Calculated properties

Calculations on CsKPbO3 in P21/m with LDA (remark: doubtful: it includes the strain energy of another functional's geometry) yield an enthalpy of mixing ΔH_mix from the Cmcm end members Cs2PbO3 and K2PbO3 of -22.29 meV atom⁻¹.
Calculations on the (010) surface of β-Mn2V2O7 in C2/m (8.5 Å film) with r²SCAN yield a largest atomic spin magnetic moment of 3.954 Bohr magnetons.
With PBEsol, we obtain for the W_Nb defect in C15 NbCr2 in Fd-3m (substituted fraction x = 1/8) (remark: doubtful) a mean density of states in a window of roughly ±0.4 eV centred on EF of 1.072 states/eV per atom.
Calculations on Sc2In2AlN5 in Imm2 with PET-MAD-S 1.6 (machine-learned potential) yield a lowest zone-center optical phonon frequency (negative if imaginary) of -190.0 cm^-1.
Calculations on Ti3Nb2N5 in Immm with PBEsol yield a unit cell dimension a of 3.004 Å, a b-axis length of 4.283 Å, a c of 15.22 Å, a ρ_calc of 6.775 g/cm3, an average nearest-neighbor distance ⟨dNN⟩ of 2.109 Å and a closest atom–atom distance of 2.090 Å.
Calculations on a sheet of MnPtSe2S2 with LDA (remark: doubtful: it includes the strain energy of another functional's geometry) yield a formation enthalpy of -0.34 eV atom⁻¹.
Calculations on a 2D sheet of Mo2S3Se in Cm (1 monolayer) with HSE06@PBE yield a theoretical Eg of 2.11 eV. In experiments on Mo2S3Se (alloy, P63/mmc), the optical gap is 1.79 eV (1 layer, photoluminescence).
Calculations on Cd2HgS2Se in Cm with LDA yield a unit cell dimension a of 13.73 Å, a b-axis length of 4.146 Å and a c of 5.849 Å.
Calculations on Cd2SSe in R3m with SevenNet-l3i5 (machine-learned potential) yield a formation enthalpy of -0.63 eV atom⁻¹.
With HSE06+D4, we obtain for the V_Cu⁰ defect in Na6AuCuO4 in Cmmm (48-atom supercell) a theoretical largest energy gap near the Fermi level of 1.769 eV, a theoretical E_LUMO − E_HOMO of 0.691 eV, a total spin magnetic moment of the cell of 1 Bohr magnetons and a largest atomic spin magnetic moment of 0.488 Bohr magnetons.
With PBE, we obtain for the (110) Ga2Al2PN3 surface in Fmm2 (7.2-Å-thick slab) a conduction band minimum below the vacuum level of 3.83 eV.
Calculations on the (100) surface of In3Al2As2Sb3 in Imm2 (8.9 Å film) with PET-MAD-S 1.6 (machine-learned potential) yield a specific surface energy of 0.54 J/m².